{"formula": "tetragonal Ga3PAs2", "sg": "I4/mmm", "xc": "DFT (r2SCAN)", "mean atomic volume [Å3/atom]": 18}
{"formula": "cubic GaY3N", "sg": "Pm-3m", "case": "+1.6% uniaxial strain along [001]", "xc": "DFT (r2SCAN)", "mean atomic volume [Å3/atom]": 21}
{"formula": "hexagonal ZrK2H6", "sg": "P-62m", "xc": "WC", "mean atomic volume [Å3/atom]": 13}
{"formula": "rhombohedral ScAsS3", "sg": "R3c", "xc": "PET-OMat-S (machine-learned potential)", "mean atomic volume [Å3/atom]": 24}
{"formula": "InS", "sg": "Pnnm", "case": "-1.5% biaxial strain in the (010) plane", "experiment": "unstrained InS (Pnnm): volume = 23.29 Å³/atom (diffraction)", "xc": "PET-MAD-S 1.6 (machine-learned potential)", "mean atomic volume [Å3/atom]": 24}
{"formula": "orthorhombic Pb3HgS2Se2", "sg": "Pmm2", "xc": "DFT (PBEsol)", "mean atomic volume [Å3/atom]": 26}
{"formula": "tetragonal NaLa5S8", "sg": "I-4", "xc": "DFT (r2SCAN)", "mean atomic volume [Å3/atom]": 24}
{"formula": "Mn3Pb", "sg": "Cmcm", "xc": "DFT (r2SCAN)", "remark": "doubtful", "mean atomic volume [Å3/atom]": 18}
{"formula": "rhombohedral MoNbVP3", "sg": "R3", "case": "-0.8% biaxial strain in the (0001) plane", "xc": "SOGGA", "mean atomic volume [Å3/atom]": 14}
{"formula": "cubic Cu4AgLa", "sg": "F-43m", "xc": "PET-OMat-S (machine-learned potential)", "mean atomic volume [Å3/atom]": 16}
{"formula": "Ti2NbSb", "sg": "P4/mmm", "xc": "DFT-LDA", "mean atomic volume [Å3/atom]": 17}
{"formula": "rhombohedral CaB2HfO6", "sg": "R-3c", "case": "-2.4% biaxial strain in the (0001) plane", "xc": "SevenNet-0 (machine-learned potential)", "mean atomic volume [Å3/atom]": 11}